Computed values

Experimentally, AlSb (F-43m) has a highest zone-centre phonon of 319 cm⁻¹ (infrared reststrahlen reflectivity). SCAN gives AlSb (No. 216) (remark: without LO-TO splitting) a highest zone-center phonon of 320 cm-1.
PW91 predicts that HfRuN2 (P-6m2) has a volume of 11 Å³/atom.
r2SCAN predicts that Ti5NbN6 (P-3m1) (+0.75% uniaxial strain along [1-100]) has a mean transverse strain of -0.192 %.
rev-vdW-DF2 predicts that a nanosheet of NbS2 has a calculated band gap of 0.0 eV.